Computed values

## Fe3Ca3Si2SbO14 (space group P321), neutral Si vacancy (V_Si), 46-site supercell
hybrid DFT (HSE06) results
remark: not the ground state; doubtful
computed maximum gap around the Fermi energy: 1.680 eV
computed highest occupied to lowest unoccupied eigenvalue gap: 1.680 eV
net spin magnetic moment per cell: 26 Bohr magnetons
largest local magnetic moment (spin contribution): 4.180 Bohr magnetons

## Bi2ZnO4 (space group C2/m)
hybrid DFT (HSE06) results
computed maximum gap around the Fermi energy: 2.998 eV
computed highest occupied to lowest unoccupied eigenvalue gap: 2.998 eV

## chalcopyrite AlCuSe2, P substituting for Cu (P_Cu), 1/10 substitution
r2SCAN50 results
computed maximum gap around the Fermi energy: 3.986 eV
computed highest occupied to lowest unoccupied eigenvalue gap: 3.986 eV
measured: undoped AlCuSe2 (I-42d): band gap = 2.67 eV (direct)

## CdRbCO3F (space group P-6c2)
hybrid DFT (HSE06) results
computed maximum gap around the Fermi energy: 4.972 eV
computed highest occupied to lowest unoccupied eigenvalue gap: 4.972 eV
measured: band gap = 5.05 eV (powder, 295 K, UV-vis diffuse reflectance)

## ordered HfS1.6Se0.4 (space group P3m1), Te substituting for Se (Te_Se) (site 1 of 2), 1/6 substitution
HSE06+D3(BJ) results
computed maximum gap around the Fermi energy: 0.704 eV
computed highest occupied to lowest unoccupied eigenvalue gap: 0.704 eV
measured: undoped HfS1.6Se0.4 (alloy, P-3m1): band gap = 1.73 eV (300 K, optical absorption edge)

## La4N2Se3 (space group C2/c), Cl substituting for Se (Cl_Se) (14-fold site), 1/12 substitution
hybrid DFT (HSE06) results
computed maximum gap around the Fermi energy: 2.377 eV
computed highest occupied to lowest unoccupied eigenvalue gap: 0.000 eV

## Hg2Cd4Se3Te3 (space group P3m1), Ag substituting for Hg (Ag_Hg) (next to 1 Se and 3 Te), 1/6 substitution
PBE0 results
computed maximum gap around the Fermi energy: 0.365 eV
computed highest occupied to lowest unoccupied eigenvalue gap: 0.000 eV

## Sr2Bi2O2S3 (space group C2/m), P substituting for O, 1 in 6
DFT (r2SCAN) results
computed maximum gap around the Fermi energy: 0.712 eV
computed highest occupied to lowest unoccupied eigenvalue gap: 0.712 eV

## VLuO4 (space group C2/c), Pd substituting for Lu (Pd_Lu), 1/4 substitution
r2SCAN+D3(BJ)-ATM results
remark: doubtful
computed maximum gap around the Fermi energy: 0.847 eV
measured: VLuO4 (I41/amd): optical gap = 3.76 eV (at an unstated temperature, by optical absorption, on a single crystal)

## Ga4As3Sb (space group Cm), Bi substituting for Sb (site 2 of 2), 1 in 6
r2SCANh+SOC results
computed maximum gap around the Fermi energy: 0.319 eV
computed highest occupied to lowest unoccupied eigenvalue gap: 0.319 eV
measured: GaAs0.75Sb0.25 (alloy, F-43m): band gap = 1.08 eV (film, 300 K, photoemission)

## MgSc2GeO6 (space group R3), neutral Mg-on-Sc antisite (site 1 of 2), 40-atom cell
DFT (PBEsol) results
computed maximum gap around the Fermi energy: 4.309 eV
computed highest occupied to lowest unoccupied eigenvalue gap: 0.000 eV

## ordered Sc0.5In0.125Ga0.375N (space group P3m1), neutral N vacancy (V_N) (site 3 of 8), 48-site supercell
hybrid DFT (HSE06) results
remark: doubtful: the k-mesh, or the interpolation on it, may be too coarse
computed maximum gap around the Fermi energy: 1.987 eV
net spin magnetic moment per cell: 0.500 Bohr magnetons
largest local magnetic moment (spin contribution): 0.075 Bohr magnetons

## SrKBrI2 (space group Cmcm)
DFT (PBEsol) results
computed maximum gap around the Fermi energy: 3.683 eV
computed highest occupied to lowest unoccupied eigenvalue gap: 3.683 eV

## ordered Mg0.5Cd0.25Zn0.25Te (space group I-42m), Cu substituting for Cd (Cu_Cd), 1/4 substitution
TASK results
computed maximum gap around the Fermi energy: 2.766 eV
computed highest occupied to lowest unoccupied eigenvalue gap: 0.000 eV

## tetragonal HfSrO3, Pt substituting for Hf (Pt_Hf), doped with 12.5% platinum
hybrid DFT (HSE06) results
computed maximum gap around the Fermi energy: 3.950 eV
computed highest occupied to lowest unoccupied eigenvalue gap: 3.950 eV
measured: undoped HfSrO3 (cubic perovskite, Pm-3m): band gap = 6.1 eV

## ordered Ga0.25Al0.75P (space group Pmm2), Zn substituting for Al (Zn_Al) (site 1 of 2), 1/12 substitution
hybrid DFT (HSE06) results
computed maximum gap around the Fermi energy: 2.187 eV
computed highest occupied to lowest unoccupied eigenvalue gap: 0.000 eV